DFT results

| Crystal | Space group | System | Theory | Remark | Result | measured |
|---|---|---|---|---|---|---|
| Ni₂P₃Ti₄ | Amm2 | - | hybrid DFT (HSE06) | - | computed E_gap 0.00 eV | - |
| Ca2AlGeAs | P-1 | P substituting for As, 1 in 6 | r2SCANh | - | computed maximum bandgap in the neighbourhood of the Fermi energy 0.555 eV; computed energy separation between the highest filled and lowest empty states 0.555 eV | - |
| Ag₂CrO₁₆Sc₂W₃ | P4̄m2 | - | hybrid DFT (HSE06) | doubtful: the cell and its end members may not have kept one structure | mixing energy relative to ScAgCr₂O₈ and ScAgW₂O₈ in the I4̄m2 structure -21.09 meV/atom | - |
| Al₂Ga₂Rh₃(0001) surface | R3̄m | 13.5 Å thick film | HISS+SOC | doubtful | electron work function 4.68 eV | - |
| AlB₂Fe₂ MAB phase | - | - | DFT (PBEsol) | - | V/N 8.9 Å³ per atom | volume 9.28 Å³/atom (diffraction) |
| Na₂O₂Sr(112̄0) surface | P3̄m1 | 11.2 Å thick film | DFT (r2SCAN) | - | ionisation energy 3.67 eV | - |
| MgMn₂O₈ | P3̄m1 | 2D sheet, layer number N = 1 | rVV10 | - | energy of cleavage 0.33 J/m² | - |
| InSc₃Zn₂(110) surface | P4/mmm | 11.7 Å thick film | DFT (r2SCAN) | - | electron work function 3.96 eV | - |
| AgCu₂Y₅ | I4/mcm | neutral point defect Cuᵢ, calculated in a cell of 32 atoms | DFT (r2SCAN) | - | electronic density of states near the Fermi level (within about 0.4 eV) 1.038 states/eV per atom | - |
| Mg5Zn3 | P63/mcm | neutral He interstitial, 32-atom cell | HSE12 | - | electronic density of states near the Fermi level (within about 0.4 eV) 0.268 states/eV per atom | - |
| Mg2ZnSSe2 | Cmc21 | (100) surface, 18.5 Å film | DFT (r2SCAN) | - | surface energy per unit area 0.54 J/m² | - |
| Al₂AsGaN₂ | P1 | neutral point defect V_As (site 1 of 2), calculated in a cell of 24 atoms | hybrid DFT (HSE06) | - | electronic density of states near the Fermi level (within about 0.4 eV) 0.107 states/eV per atom | - |
| CsRhSe₂ | P3̄m1 | - | SevenNet-0 (machine-learned potential) | - | elastic stiffness c44 14.02 GPa; ν (Hill average) 0.340; isotropic aggregate VP 3.498 km/s; polycrystalline shear wave velocity 1.723 km/s; Debye temperature ΘD from the average sound velocity 191.6 K | - |
| Hf₅Sn₄ | P6₃/mcm | neutral point defect V_Hf (7-fold site), calculated in a cell of 36 atoms | DFT (PBEsol) | - | electronic density of states near the Fermi level (within about 0.4 eV) 0.609 states/eV per atom | - |
| HfZr2N3 | P-6m2 | neutral Zr vacancy (site 3 of 3), 48-atom cell, from the pure elements | hybrid DFT (HSE06) | doubtful: it includes the strain energy of another functional's geometry | ΔEf 4.37 eV | - |
| hcp Rb | P63/mmc | neutral Rb interstitial, 36-atom cell | DFT (r2SCAN) | - | electronic density of states near the Fermi level (within about 0.4 eV) 0.845 states/eV per atom | - |
| Cu₄MgP₂(001) surface | P4₂/mnm | 7.4 Å thick film | HSEsol | - | computed E_gap 0.00 eV | - |
| Ga₅In₂Sb₇ | I4̄m2 | point defect Al_Ga (site 2 of 3), on 1 of 10 sublattice sites | hybrid DFT (HSE06) | - | computed maximum bandgap in the neighbourhood of the Fermi energy 0.562 eV; computed energy separation between the highest filled and lowest empty states 0.562 eV | - |
| In₂Se₄Zn | P4̄2m | - | DFT (r2SCAN) | - | bulk modulus 41 GPa | - |
| Ge₉Si₂Sn | P4̄m2 | - | r2SCANh | - | computed maximum bandgap in the neighbourhood of the Fermi energy 0.746 eV; computed energy separation between the highest filled and lowest empty states 0.746 eV | - |
| Ba₂Rh(101) surface | P4₂/mnm | 7.7 Å thick film | hybrid DFT (HSE06) | - | computed E_gap 0.00 eV | - |
| InAl3AsSb3 | Pm | neutral Sb vacancy (next to 2 Al and 2 In), 32-atom cell | optB88-vdW | doubtful | net spin magnetization integrated over the cell 0.128 Bohr magnetons; maximum atom-resolved spin moment 0.014 Bohr magnetons | - |
| Ag₃Al₂Cu(110) surface | P4mm | 4.3 Å thick film | HSEsol | doubtful: it includes the strain energy of another functional's geometry | surface energy per unit area 1.14 J/m² | - |
| MnSe₄Sn | P2/m | 2D sheet, layer number N = 1 | hybrid DFT (HSE06) | doubtful | conduction band minimum below the vacuum level 5.44 eV | - |
| Ga₂InRhSc₄(112̄0) surface | R3̄m | 7.1 Å thick film | DFT (r2SCAN) | - | mean nearest-neighbour (NN) spacing 2.809 angstrom; geometric slab thickness excluding atomic radii 5.616 angstrom; shortest interatomic distance 2.579 angstrom | - |
| Sb6S4Se2Te3 | Cm | sheet, 2 layers | r2SCAN+D3(BJ) | - | harmonic mean of the directional hole effective masses 0.546 m_e | - |
| Rb2CdCl2Br2 | I4/mmm | (001) surface, 8.4 Å film | DFT (PBEsol) | - | ionisation energy 5.89 eV | - |
| montroydite (HgO) | Pnma | - | HSE06+D3(BJ) | - | computed maximum bandgap in the neighbourhood of the Fermi energy 2.449 eV; computed energy separation between the highest filled and lowest empty states 2.449 eV | band gap 2.19 eV (photoconductivity) |
| Al₄O₇Sr | C2/c | point defect Nb_Sr, on 1 of 4 sublattice sites | hybrid DFT (HSE06) | - | a 12.90 angstrom; lattice constant b 9.009 angstrom; lattice parameter c 5.517 angstrom; mean distance between the dopant and its 7 nearest neighbours 2.635 angstrom; change in average atomic volume -1.843 % | - |
| AgHS | Aem2 | 2D sheet, layer number N = 1 | HISS | - | ionisation energy 6.41 eV | - |
| MoSSe₃Ti | P6̄m2 | vanadium-for-Ti substitution, on 1 of 6 sublattice sites | PET-OMat-S (machine-learned potential) | doubtful: it includes the strain energy of another functional's geometry | substitution energy 0.93 eV | - |
| rhombohedral CaO₄U | - | - | DFT (PBEsol) | - | V/N 12.5 Å³ per atom | - |